[B3LYP] Cs2W3O9(TeO3) (space group P6_3, no. 173): calculated direct band gap = 4.52 eV
[G0W0 from HSE06] LiBaB9O15 (space group R-3c, no. 167), geometry: r2SCAN: calculated direct band gap = 9.46 eV
[LAK] strontium tin selenide (Sr2SnSe5) (space group P2_12_12, no. 18), structure from r2SCAN with the rVV10 vdW correction: calculated direct band gap = 1.67 eV
[G0W0 from r2SCAN] antifluorite Na2Se, structure from r2SCAN with the rVV10 vdW correction: calculated direct band gap = 4.23 eV
[PBE0] CsCl-type CsBr (space group Pm-3m): calculated direct band gap = 6.23 eV [expt.: band gap = 7.3 eV (CsCl type, mostly low-temperature values)]
[r2SCANh] Cs2In2(Te4O10)(TeO3)2 (space group P-1): calculated direct band gap = 4.38 eV
[r2SCANh] NH6AsO4 (space group I-42d): calculated direct band gap = 6.19 eV
[HSE06 with spin-orbit coupling] chalcopyrite ZnGeAs2 (space group I-42d), on the r2SCAN structure: calculated direct band gap = 0.95 eV [expt.: band gap = 1.16 eV (chalcopyrite)]
[G0W0 from HSE06] orthorhombic BaBr2 (space group Pnma, no. 62), structure from r2SCAN with the rVV10 vdW correction: calculated direct band gap = 7.00 eV
[r2SCAN0] half-Heusler HfPtSn: calculated direct band gap = 3.38 eV
[LDA] orthorhombic Ca2Ge: calculated direct band gap = 0.13 eV
[B3LYP] ilmenite NiTiO3 (space group R-3), on the r2SCAN+U structure: calculated direct band gap = 4.35 eV
[HSE06, corrected for spin-orbit coupling] Ba6SbB3S12 (space group P21/c): calculated direct band gap = 3.41 eV
[BLYP] sillenite-type Bi12GeO20: calculated direct band gap = 2.81 eV
[PBE+D3] zircon-type ScPO4 (space group I4_1/amd, no. 141): calculated direct band gap = 4.89 eV
[G0W0 from r2SCAN] magnesium oxide (MgO) (space group Fm-3m, no. 225), geometry: r2SCAN: calculated direct band gap = 8.12 eV [expt.: band gap = 7.7 eV (rock salt)]
[DD-RSH-CAM with spin-orbit coupling] ferroelectric Sn2P2S6, geometry: r2SCAN: calculated direct band gap = 3.19 eV
[G0W0 from r2SCAN, plus r2SCAN's shift by spin-orbit coupling] Aurivillius-phase SrBi2Nb2O9 (space group Cmc2_1, no. 36), geometry: r2SCAN: calculated direct band gap = 4.01 eV [expt.: band gap = 3.43 eV (orthorhombic)]
[HISS] NaCl-type NdN, geometry: r2SCAN (remark: 4f levels left out): calculated direct band gap = 1.17 eV
[PBE] potassium copper sulfide (KCu3S2) (space group C2/m, no. 12): calculated direct band gap = 0.51 eV [expt.: band gap = 1.46 eV (powder, UV-vis absorption)]
[PBE0] orthorhombic CuFe2S3: calculated direct band gap = 2.70 eV
[DD-RSH-CAM with spin-orbit coupling] zinc molybdenum oxide (Zn2Mo3O8) (space group P6_3mc, no. 186), structure optimized with r2SCAN+U: calculated direct band gap = 3.41 eV [expt.: smallest direct gap = 1.9 eV (single crystal, photoelectrochemical photocurrent spectrum)]
[LAK] vacancy-ordered double perovskite Cs2TeBr6: calculated direct band gap = 2.41 eV
[HSE06] Ba2GaSe4 (space group P21/c): calculated direct band gap = 2.04 eV [expt.: band gap = 1.63 eV (UV/vis/NIR diffuse reflectance)]
[DD-RSH-CAM] trigonal Te (space group P3121), on the r2SCAN+rVV10 structure: calculated direct band gap = 0.44 eV [expt.: band gap = 0.32 eV (hexagonal, electrical conductivity)]
[PBE0] rock-salt BaTe: calculated direct band gap = 3.40 eV
[LDA] AsSeI (space group P2_1/c, no. 14): calculated direct band gap = 1.05 eV
[PBE0] rhombohedral GaF3, geometry: r2SCAN: calculated direct band gap = 8.53 eV [expt.: band gap = 9.6 eV (rhombohedral)]
[G0W0 from r2SCAN] zinc-blende CdTe (space group F-43m), on the r2SCAN+rVV10 structure: calculated direct band gap = 1.83 eV [expt.: band gap = 1.45 eV (bulk)]
[CAM-B3LYP] RbY(TeO3)2 (space group Pnma, no. 62), geometry: r2SCAN: calculated direct band gap = 7.29 eV
[revTPSS] rhombohedral BiI3 (remark: it relaxed far from the starting structure): calculated direct band gap = 2.85 eV [expt.: smallest direct gap = 1.96 eV (single crystal, spectroscopic ellipsometry)]
[r2SCANh] ordoñezite (ZnSb2O6): calculated direct band gap = 2.71 eV [expt.: band gap = 3.38 eV (tri-rutile, single crystal, optical absorption)]